Calculated properties

With MACE-MPA-0 (machine-learned potential), we obtain for AgCa2P2Pd (P-6m2) a volume of 20.6 Å³/atom.
Calculations on MgRhY2 (P4/mmm) with optB88-vdW yield a volume of 23.7 Å³/atom.
Calculations on ordered Mg1.5Zn0.5YSi2 (Fmmm) with r2SCAN yield a volume of 19.4 Å³/atom.
In the lab, AgO4PZn (P21/c) shows a volume of 14.08 Å³/atom (296 K, diffraction). With LDA, we obtain for AgO4PZn (I-4) a volume of 12.9 Å³/atom.